Simulation summary

When LaNiSb (space group F-43m) is calculated with DFT-HSE06, the calculated band gap is 0.74 eV. We ran DFT-HSE06 on cubic CdHf₃N₄ (space group Pm3̄m) and found that its calculated band gap is 0.00 eV. Experimentally, In0.5Al0.5P (alloy, F-43m) has a smallest direct gap of 2.61 eV (film, 6e+17 carriers per cm³, p-type cladding layer in laser structure, photoreflectance). When CuPt-ordered In₀.₅Al₀.₅P (space group R3m) (under uniaxial strain of +1% in the [0001] direction) is calculated with GLLB-SC, the calculated band gap is 2.34 eV. When monoclinic ordered Ta₀.₅Nb₀.₅Pt₅ (space group C2/m) is calculated with DFT-PBEsol, the calculated band gap is 0.00 eV. When NbRuMo2 (space group F-43m) is calculated with LDA (VWN), the calculated band gap is 0.00 eV. When tetragonal Sc₂NiPtSb₂ (space group P4̄m2) is calculated with PBEsol+DMFT, the calculated band gap is 0.00 eV. When NaZrO3 (space group C2/m) is calculated with DFT-HSE06, the calculated band gap is 4.95 eV. We ran DFT-HSE06 on tetragonal ScZrTe (space group P4/nmm) and found that its calculated band gap is 0.00 eV. When monoclinic Y₆C₃SeS₂ (space group C2/m) is calculated with DFT-HSE06, the calculated band gap is 0.43 eV. We ran revPBE0+SOC on monoclinic ordered In₀.₂₅Ga₀.₇₅Te₀.₂₅Se₀.₂₅S₀.₅ (space group Cm) and found that its calculated band gap is 2.10 eV. As measured, unstrained MoP (P-6m2) has a band gap of 0 eV (a metal, no gap). When hexagonal MoP (-1% isotropic strain within the (112̄0) plane) is calculated with r²SCAN+rVV10, the calculated band gap is 0.00 eV. We ran DFT-r2SCAN on orthorhombic Mn₂SnSe₄ (space group Cmmm) (fixed Mn₂SnS₄ cell) and found that its calculated band gap is 0.00 eV. When tetragonal In₇PSb₆ (space group I4̄m2) is calculated with DFT-HSE06, the calculated band gap is 0.28 eV. In the lab, ZrO2 (P21/c) shows a band gap of 5.5 eV. When monoclinic ZrO2 (space group P21/c) is calculated with DFT (LDA), the calculated band gap is 3.55 eV. We ran DFT-r2SCAN on orthorhombic BaLi₃ (space group Pmmm) and found that its calculated band gap is 0.00 eV. Measurements on Li3PO4 (γ, Pnma) find a band gap of 8.0 eV (single crystal). We ran DFT-HSE06 on Li3PO4 (space group P-43m) and found that its calculated band gap is 6.96 eV.